Measurements on PbI2 (P63mc) find c = 13.958 Å (4-layer polytype). PBE+D3(BJ) gives lead iodide (P6<sub>3</sub>mc, No. 186) a lattice parameter a of 4.548 Å and a cell length c of 27.86 Å.

MACE-MPA-0 (machine-learned potential) predicts that neutral antisite sulfur on the zirconium sublattice (S<sub>Zr</sub>) in a sheet of zirconium disulfide (36-atom cell, Zr-rich) has a formation energy of 8.60 eV.

PBE gives a neutral missing indium atom (V<sub>In</sub>) (site 3 of 4) in Al2 As3 In4 Sb3 (P3m1, No. 156) (36-atom cell) (remark: doubtful) a total spin moment per cell of 0.335 Bohr magnetons and a largest on-site spin moment of 0.154 Bohr magnetons.

rev-vdW-DF2 gives MnSnCl6 (R3) an electron effective mass m* of 1.13 m_e.

r2SCAN predicts that the (001) surface plane of B20 PtAl (9.7 Å film) has a near-Fermi-level density of states (DOS, window half-width ≈ 0.2 eV) of 0.275 states/eV per atom.

PW91 gives the (10-10) surface plane of W-Mo compound W<sub>2</sub>Mo (P-3m1, No. 164) (15.4 Å film) a near-Fermi-level density of states (DOS, window half-width ≈ 0.2 eV) of 0.597 states/eV per atom.

MS2 gives C2 Ge1 Si3 (Cc, No. 9) a calculated band-gap energy of 0.41 eV.

PET-OMAD-S (machine-learned potential) gives Pd2Pt2SiGe3 (I4mm) a K<sub>0</sub> of 153 GPa.

HSEsol predicts that the (11-20) surface of MgSnSSe (R3m) (5.9 Å film) has a calculated band-gap energy of 2.26 eV.

r2SCAN predicts that ZrMoN2 (P-6m2) has a lattice parameter a of 2.977 Å and a cell length c of 5.707 Å.

HSE06@PBE gives a two-dimensional (2D) nanosheet of PbSnO<sub>2</sub> (lead tin oxide) (P4mm, No. 99) (3 layers) (remark: doubtful) a CBM depth below vacuum of 5.07 eV.

PBE gives a two-dimensional (2D) nanosheet of β-hafnium nitride bromide (3 layers) a calculated minimum direct band gap of 2.411 eV.

r2SCAN gives neutral antisite aluminum on the nitrogen sublattice (Al<sub>N</sub>) (next to 6 Al) in GaAl<sub>2</sub>N<sub>3</sub> (gallium aluminum nitride) (P-3m1, No. 164) (24-atom cell, from the pure elements) a formation energy of 15.63 eV.

PBEsol predicts that the (11-20) surface of layered LiMoO2 (R-3m) (6.9 Å film) has a mean NN distance of 2.011 Å, a film thickness measured between the outermost atomic centers of 5.644 Å and a minimum distance between any two atoms of 1.963 Å.

HSE06 gives the (11-20) surface plane of PbSnSe<sub>2</sub> (lead tin selenide) (R-3m, No. 166) (13.0 Å film) a calculated minimum direct band gap of 1.183 eV.

LDA predicts that titanium replacing niobium (Ti<sub>Nb</sub>) in Nb1 S4 Sb1 (P3m1, No. 156) (1 in 4) (remark: doubtful: it includes the strain energy of another functional's geometry) has a substitution energy E<sub>sub</sub> of -0.84 eV.